compound	space group	system	theory	remark	average volume per atom [Å³ per atom]	experiment
Nb3W6Mo2	C2/m	-	PET-OMat-S (machine-learned potential)	-	16.6	-
aluminium antimonide (AlSb)	R-3m, #166	-	PET-OMAD-S (machine-learned potential)	-	22.2	AlSb (F-43m): volume 28.86 Å³/atom (diffraction)
MnRu2PdCo2	P4mm	-	SevenNet-l3i5 (machine-learned potential)	not the ground state	12.5	-
CBr4N2S3	Pna21	at 2 GPa	HSE06+D3(BJ)	-	20.8	-
SrCu3Ge4O12	Im-3	-1% biaxial strain in the (001) plane	PET-OMat-S (machine-learned potential)	-	9.9	-
Cu3S2Se	R3m	-	r2SCAN+SOC	-	18.1	-
Nb2 S3 Se3 Ta1	P3m1, #156	-	r2SCAN+D3(BJ)	-	20.6	-
Sc2Rh4ZnAl	P4/mmm	-	rev-vdW-DF2	-	14.9	-
Ag1 F2 Li1 Sn2 Te2	P-4m2, #115	-	DFT-PBEsol	-	20.8	-
Cr1 Cu9 Sc2	P4/mmm, #123	-	PET-OMat-S (machine-learned potential)	-	13.9	-
YBiC3N6	Cm	-	PET-OMAD-S (machine-learned potential)	-	13.1	-
Ag1 Cl6 Cs2 La1	Fm-3m, #225	-	WC	-	31.9	-
Hg2MgSTe2	I-4m2	-	DFT-PBEsol	-	31.0	-
hexagonal lanthanum oxysulphide	P-3m1, #164	-	DFT (LDA)	-	19.0	volume 19.70 Å³/atom (diffraction)
Re7 V2	P-3m1, #164	-0.8% biaxial strain in the (0001) plane	DFT-r2SCAN	-	14.3	-
Al1 Rh7	Fm-3m, #225	-2.25% biaxial strain in the (001) plane	BEEF-vdW	-	13.9	-
Ca3Ag2Ga	P4/mmm	-2% biaxial strain in the (100) plane	DFT-r2SCAN	-	24.2	-
MgHf2Ni4Al	P-3m1	+0.5% biaxial strain in the (10-10) plane	MACE-MPA-0 (machine-learned potential)	-	15.0	-
Rh1 W5	P4/mmm, #123	-	SevenNet-0 (machine-learned potential)	-	15.9	-
Ni8 Ta1 V1	Pmmm, #47	-	DFT-PBEsol	-	11.3	-
Al1 Co3 Ge2 Mo2 W1	Pm, #6	-	DFT-r2SCAN	-	13.2	-
cubic LaFeO3	Pm-3m	-	DFT-PBEsol	doubtful	11.0	LaFeO3 (Pnma): volume 12.11 Å³/atom (diffraction)
Ba2 Bi1 O6 Ta1	C2/m, #12	+1% uniaxial strain along [100]	PET-MAD-S 1.6 (machine-learned potential)	-	15.8	-
HfNF	R-3m	-	DFT-HSE06	-	11.6	-
C26H34N4	P-1, #2	at 2 GPa	r2SCAN+D3(BJ)	-	7.1	C26H34N4 (P-1) at ambient pressure: volume 8.30 Å³/atom (173 K, diffraction)
N3 Ti1 V1 Zr1	P3m1, #156	-	DFT (LDA)	-	9.7	-
Co2C	Pnnm	-1.6% uniaxial strain along [001]	DFT-r2SCAN	-	8.9	unstrained Co2C (Pnnm): volume 9.38 Å³/atom (diffraction)
Ag2 Ge1 S2 Te1	Imm2, #44	-	DFT-PBEsol	-	24.3	-
Cd3 Pb1 Te4	P-43m, #215	-	WC	-	36.9	-
ZrGe4SiN8	I-4	-	SCAN+rVV10	-	11.7	-
ZrPd2In	Fm-3m	-	DFT-r2SCAN	-	17.8	-
TaCr2B4	Immm	-	DFT-PBEsol	-	8.6	-